DFT results

Calculations on GeSi3O8 in Pmmm (+2.4% biaxial strain in the (001) plane, other dimensions held) with PBEsol yield a CBM effective mass of 0.37 m₀.

With HSE06@PBE, we obtain for I2 In1 Na1 O6 in Pc (-1.5% biaxial strain in the (001) plane) a calculated direct band gap of 1.821 eV.

With revPBE, we obtain for orthorhombic tridymite (silica) in C222_1 (+1.5% uniaxial strain along [010]) a calculated direct band gap of 5.814 eV. In experiments on unstrained SiO2 (P42/mnm), the optical gap is 8.75 eV (single crystal, 290 K, optical absorption threshold).

Calculations on Ba1 Hf2 O6 Pb1 in Pmm2 (+2.4% uniaxial strain along [001]) with PBEsol yield an average volume per atom of 14.3 Å3/atom.